Q: What does GFN1-xTB (tight binding) give for zinc-blende InP (F-43m) (+2% biaxial strain in the (001) plane)?
A: The mean atomic volume is 27 A^3/atom.
Experiment gives unstrained InP (F-43m) a volume of 25.03 Å³/atom (diffraction).

Task: estimate the GGA-PBEsol result for α-GeTe (R3m) (external pressure of 1 GPa).
Answer: mean atomic volume 27 A^3/atom
When GeTe (Fm-3m) at ambient pressure is measured, the volume is 26.81 Å³/atom (diffraction).